formula; space group; method; result; measured
triclinic Al2VO4(PO4); #1; r²SCAN, of the electrons alone, at long wavelengths; "refractive index 1.605; birefringence 0.052"; -
hexagonal Li5CuAs2; #187; r²SCAN+rVV10; volume 15 Å³/atom; -
tetragonal Mg6SbAsN2; #123; hybrid DFT (HSE06); formation energy -0.7 eV/atom; -
Y2In5Ge; Pmmm; DFT (r2SCAN); "density 7.18 g/cm³; energy above competing phases 25 meV/atom; states at Fermi level 0.44 per eV per atom"; -
HgBr2; P-3m1; r²SCAN+rVV10; "density-of-states mass of the electrons 0.26 mₑ; electron mass in the lightest direction 0.27 mₑ; electron mass in the heaviest direction 0.27 mₑ; electrons' distance to the next band at their edge 3.63 eV; density-of-states mass of the holes 4.38 mₑ; hole mass in the lightest direction 0.92 mₑ"; -
LaIrI; P-3m1; DFT-PBE; formation energy -1.1 eV/atom; -
alpha-SnSe; Pnma; vdW-DF-cx; volume 26 Å³/atom; SnSe (Fm-3m): volume = 27.27 Å³/atom (diffraction)
tetragonal PbInI5; #85; r²SCAN+rVV10; net magnetic moment 0.0 μB/atom; -